Calculated properties

tetragonal O6PbSrTi2 in P4mm, -3% uniaxial deformation along [110]
functional: DFT (PBE)
lattice parameter along the a axis: 3.828 Å
unit cell dimension c: 9.084 Å
mass per unit volume: 6.068 g/cc
mean nearest-neighbor separation: 2.003 Å
d_min(Ti–first shell): 1.766 Å
longest Ti bond length in the first coordination shell: 1.968 Å

rhombohedral S2Se6Sm3V2 in R-3c
functional: DFT (PBE)
lattice parameter along the a axis: 8.914 Å
unit cell dimension c: 27.90 Å

orthorhombic ordered In0.5Ga0.5As0.5Sb0.5 in Pmm2
functional: DFT (PBE)
lattice parameter along the a axis: 4.360 Å
unit cell dimension b: 4.396 Å
unit cell dimension c: 6.227 Å
mass per unit volume: 5.304 g/cc
mean nearest-neighbor separation: 2.626 Å
d_min(Ga–first shell): 2.569 Å

trigonal Li2N2Th in P-3
functional: DFT (r2SCAN)
lattice parameter along the a axis: 6.408 Å
unit cell dimension c: 5.500 Å
mass per unit volume: 6.978 g/cc
mean nearest-neighbor separation: 2.107 Å
d_min(N–first shell): 2.019 Å
longest N bond length in the first coordination shell: 2.102 Å
experimental value: a = 6.388 Å, density = 6.95 g/cm³ (X-ray density)

monoclinic Ag3In3Ni4 in P2/m, +0.75% isotropic strain within the (100) plane
functional: DFT (PBE)
lattice parameter along the a axis: 5.276 Å
unit cell dimension b: 4.430 Å
unit cell dimension c: 7.496 Å
mass per unit volume: 8.557 g/cc
mean nearest-neighbor separation: 2.608 Å
d_min(Ni–first shell): 2.584 Å

hexagonal BC2V in P6_3mc
functional: DFT (PBEsol)
lattice parameter along the a axis: 2.930 Å
unit cell dimension c: 9.450 Å
mass per unit volume: 4.055 g/cc
mean nearest-neighbor separation: 1.728 Å

tetragonal CuNaSe in P4/nmm, -1.2% uniaxial deformation along [110]
functional: DFT (PBEsol)
lattice parameter along the a axis: 4.010 Å
unit cell dimension c: 6.831 Å
mass per unit volume: 5.004 g/cc
mean nearest-neighbor separation: 2.647 Å
d_min(Se–first shell): 2.508 Å
longest Se bond length in the first coordination shell: 2.508 Å
experimental value: unstrained CuNaSe (P4/nmm): a = 4.1, c = 6.82 Å (diffraction)

orthorhombic BrF5Pb3 in Cmc2_1, under 4.5 GPa pressure
functional: DFT (PBEsol)
lattice parameter along the a axis: 4.156 Å
unit cell dimension b: 7.207 Å
unit cell dimension c: 20.77 Å
mass per unit volume: 8.505 g/cc
mean nearest-neighbor separation: 2.476 Å
⟨d⟩ from the Br site to its 19 NNs: 3.601 Å

orthorhombic C2GdOs2 in Fddd
functional: PBE+U
lattice parameter along the a axis: 6.336 Å
unit cell dimension b: 9.207 Å
unit cell dimension c: 9.689 Å

tetragonal Co2NiSi2 in P-4c2
functional: DFT (PBE)
lattice parameter along the a axis: 5.217 Å
unit cell dimension c: 8.859 Å

baddeleyite-type NOTa, +1% uniaxial deformation along [100]
functional: DFT (PBE)
lattice parameter along the a axis: 5.058 Å
unit cell dimension b: 5.054 Å
unit cell dimension c: 5.219 Å
mass per unit volume: 10.67 g/cc
mean nearest-neighbor separation: 2.039 Å
d_min(O–first shell): 2.026 Å
experimental value: NOTa (P21/c): a = 4.968, b = 5.037, c = 5.185 Å (powder, on the paper's own axes)

rock-salt HgS in Fm-3m, at 4 GPa
functional: DFT (PBE)
lattice parameter along the a axis: 5.480 Å
mass per unit volume: 9.393 g/cc
mean nearest-neighbor separation: 2.740 Å
d_min(Hg–first shell): 2.740 Å
longest Hg bond length in the first coordination shell: 2.740 Å
relative volume change: -5.094 %
experimental value: HgS (cinnabar, P3121) at ambient pressure: density = 8.2 g/cm³

rhombohedral La4O12Ti3 in R-3, -1.5% isotropic strain within the (0001) plane
functional: DFT (PBEsol)
lattice parameter along the a axis: 5.449 Å
unit cell dimension c: 26.27 Å
mass per unit volume: 6.572 g/cc
mean nearest-neighbor separation: 2.003 Å
d_min(O–first shell): 1.855 Å
longest O bond length in the first coordination shell: 2.062 Å
experimental value: unstrained La4O12Ti3 (12R, R-3): a = 5.551, c = 26.178 Å

ScIn3N4 in Pm-3m, +1.2% uniaxial strain along [111]
functional: DFT (PBE)
lattice parameter along the a axis: 4.679 Å
mass per unit volume: 7.219 g/cc
mean nearest-neighbor separation: 2.340 Å
d_min(In–first shell): 2.340 Å
longest In bond length in the first coordination shell: 2.340 Å
average strain perpendicular to the loading direction: -0.235 %

CuGaAsBr in I212121, -1.5% uniaxial strain along [100]
functional: DFT (PBE)
lattice parameter along the a axis: 5.759 Å
unit cell dimension b: 6.007 Å
unit cell dimension c: 11.47 Å
mass per unit volume: 4.822 g/cc
mean nearest-neighbor separation: 2.444 Å
d_min(Cu–first shell): 2.352 Å

Mg2Zn3O5 in I-4m2, at 3 GPa
functional: DFT (PBE)
lattice parameter along the a axis: 3.260 Å
unit cell dimension c: 22.61 Å
mass per unit volume: 4.489 g/cc
mean nearest-neighbor separation: 1.978 Å
d_min(Mg–first shell): 1.969 Å
longest Mg bond length in the first coordination shell: 1.969 Å

orthorhombic CoCsF5Pd in Imma
functional: PBE+U
lattice parameter along the a axis: 6.699 Å
unit cell dimension b: 7.624 Å
unit cell dimension c: 10.82 Å

CdPbSe2 in P4mm, at 2 GPa
functional: r2SCAN+rVV10
lattice parameter along the a axis: 5.205 Å
unit cell dimension c: 3.831 Å
mass per unit volume: 7.640 g/cc
mean nearest-neighbor separation: 2.760 Å
d_min(Se–first shell): 2.671 Å
longest Se bond length in the first coordination shell: 2.671 Å

triclinic Ca2H4MgO10P2 in P-1, -1% isotropic strain within the (001) plane
functional: DFT (PBEsol)
lattice parameter along the a axis: 5.387 Å
unit cell dimension b: 5.647 Å
unit cell dimension c: 6.808 Å
mass per unit volume: 3.023 g/cc
mean nearest-neighbor separation: 1.481 Å
d_min(Ca–first shell): 2.347 Å
experimental value: Ca2H4MgO10P2 (P-1): a = 5.734, b = 6.78, c = 5.441 Å (single crystal, single-crystal diffractometry, on the paper's own axes); unstrained Ca2H4MgO10P2 (collinsite, P-1): density = 2.955 g/cm³ (single crystal, calculated from X-ray cell)

HfTaSi in Amm2
functional: DFT (PBE)
lattice parameter along the a axis: 4.470 Å
unit cell dimension b: 3.525 Å
unit cell dimension c: 13.38 Å
mass per unit volume: 12.21 g/cc
mean nearest-neighbor separation: 2.773 Å
d_min(Ta–first shell): 2.693 Å

BiTaTe4 in P2/m
functional: PBE+D3(BJ)
lattice parameter along the a axis: 6.210 Å
unit cell dimension b: 3.915 Å
unit cell dimension c: 7.481 Å
mass per unit volume: 8.230 g/cc
mean nearest-neighbor separation: 2.843 Å
conventional unit-cell parameter β: 92.92 °

rhombohedral CoO3Sn in R-3
functional: DFT (PBEsol)
remark: not the ground state
lattice parameter along the a axis: 5.287 Å
unit cell dimension c: 13.89 Å
mass per unit volume: 6.684 g/cc
mean nearest-neighbor separation: 2.034 Å

orthorhombic AlCoIrTi in Pmmm, -1% isotropic strain within the (010) plane
functional: DFT (PBE)
lattice parameter along the a axis: 3.266 Å
unit cell dimension b: 4.073 Å
unit cell dimension c: 4.036 Å
mass per unit volume: 10.08 g/cc
mean nearest-neighbor separation: 2.596 Å
d_min(Al–first shell): 2.596 Å

tetragonal As2CaFeMn in I-4m2
functional: DFT (PBEsol)
lattice parameter along the a axis: 3.795 Å
unit cell dimension c: 11.57 Å
mass per unit volume: 5.990 g/cc
mean nearest-neighbor separation: 2.489 Å

rhombohedral C8Ta4W3Zr in R3m, -2.4% isotropic strain within the (0001) plane
functional: DFT (PBEsol)
lattice parameter along the a axis: 3.061 Å
unit cell dimension c: 62.69 Å
mass per unit volume: 14.33 g/cc
mean nearest-neighbor separation: 2.179 Å
d_min(W–first shell): 2.147 Å
longest W bond length in the first coordination shell: 2.200 Å

orthorhombic BiSn in Cmce, -0.75% uniaxial deformation along [010]
functional: DFT (PBE)
lattice parameter along the a axis: 11.37 Å
unit cell dimension b: 6.435 Å
unit cell dimension c: 6.596 Å
mass per unit volume: 9.017 g/cc
mean nearest-neighbor separation: 3.229 Å
d_min(Sn–first shell): 3.124 Å

trigonal CdFMgN in P3m1, under 6 GPa pressure
functional: DFT (PBEsol)
lattice parameter along the a axis: 3.438 Å
unit cell dimension c: 5.595 Å
mass per unit volume: 4.921 g/cc
mean nearest-neighbor separation: 2.007 Å
d_min(N–first shell): 2.020 Å
longest N bond length in the first coordination shell: 2.044 Å

Mg2Pb in Fm-3m, at 1.5 GPa
functional: DFT (r2SCAN)
lattice parameter along the a axis: 6.746 Å
mass per unit volume: 5.534 g/cc
mean nearest-neighbor separation: 2.921 Å
d_min(Pb–first shell): 2.921 Å
longest Pb bond length in the first coordination shell: 2.921 Å
relative volume change: -3.229 %
experimental value: Mg2Pb (Fm-3m) at ambient pressure: a = 6.836 Å (300 K); Mg2Pb (antifluorite, Fm-3m) at ambient pressure: density = 5.1 g/cm³

TiPt2NiSi4 in Pm, +0.8% biaxial strain in the (010) plane
functional: DFT (PBE)
lattice parameter along the a axis: 5.571 Å
unit cell dimension b: 3.467 Å
unit cell dimension c: 6.186 Å
mass per unit volume: 8.464 g/cc
mean nearest-neighbor separation: 2.426 Å
d_min(Ni–first shell): 2.369 Å

tetragonal Rh2SnV in I4/mmm
functional: DFT (r2SCAN)
lattice parameter along the a axis: 4.111 Å
unit cell dimension c: 7.215 Å
mass per unit volume: 10.23 g/cc
mean nearest-neighbor separation: 2.735 Å
d_min(Sn–first shell): 2.735 Å
longest Sn bond length in the first coordination shell: 2.907 Å
experimental value: a = 4.062, c = 7.291 Å (tetragonally distorted Heusler)

monoclinic Co3NiRuSi10 in Cm
functional: DFT (r2SCAN)
lattice parameter along the a axis: 12.62 Å
unit cell dimension b: 3.767 Å
unit cell dimension c: 9.359 Å
mass per unit volume: 5.244 g/cc
mean nearest-neighbor separation: 2.304 Å
conventional unit-cell parameter β: 118.5 °

SnSi3C2Ge2 in Pmm2
functional: DFT (PBEsol)
lattice parameter along the a axis: 3.189 Å
unit cell dimension b: 3.782 Å
unit cell dimension c: 10.79 Å
mass per unit volume: 4.750 g/cc
mean nearest-neighbor separation: 2.070 Å